Calculations on monoclinic Al2InPSb2 (space group Cm) with r²SCAN yield a reciprocal of the direction-averaged inverse hole effective mass of 0.389 m₀. Calculations on monoclinic Al8MoTi3 (space group Cm) with r²SCAN yield a theoretical band gap of 0.00 eV. With rVV10, we obtain for triclinic C14H16Ag2N6O8 (space group P-1) a mean atomic volume of 10.0 A^3/atom. When it is measured, the volume is 9.93 Å³/atom (173 K, diffraction). With HSE, we obtain for tetragonal SnNiRu2Si2 (space group P4/mmm) a density of states within about 0.2 eV of the Fermi energy of 0.241 states/eV per atom. With DFT-LDA, we obtain for orthorhombic Co2VTa3 (space group Fmm2) a density of states within about 0.2 eV of the Fermi energy of 0.934 states/eV per atom. With PET-OMat-S (machine-learned potential), we obtain for Sn2CuIn2 (space group C2/m) (remark: without LO-TO splitting) a highest optical phonon frequency at Γ of 152 cm^-1. With GGA-PBEsol, we obtain for tetragonal TaSiC2 (space group P-4m2) a theoretical band gap of 0.00 eV. Calculations on TaMnIrRh (space group I-4m2) with r²SCAN (remark: doubtful: it relaxed to a cell whose proportions differ from the given one's by over 8%) yield a formation energy per atom of -0.60 eV atom⁻¹. With r²SCAN, we obtain for orthorhombic CuFeZr3 (space group Fmmm) a mean atomic volume of 18.4 A^3/atom. With SCAN+rVV10, we obtain for tetragonal AgRu3Ti8 (space group P4/mmm) (remark: doubtful: it includes the strain energy of another functional's geometry) a formation energy per atom of -0.48 eV atom⁻¹. With PET-MAD-S 1.6 (machine-learned potential), we obtain for CsCl-type lead monoselenide a formation energy per atom of -0.42 eV atom⁻¹. Experiment gives PbSe (Fm-3m) a formation enthalpy of -102.9 kJ/mol (298 K). With HSE, we obtain for tetragonal Ga2Rh2ZrHfMg2 (space group P-4m2) (P-4m2 configuration, 100% heteroatomic pairs) a theoretical band gap of 0.00 eV.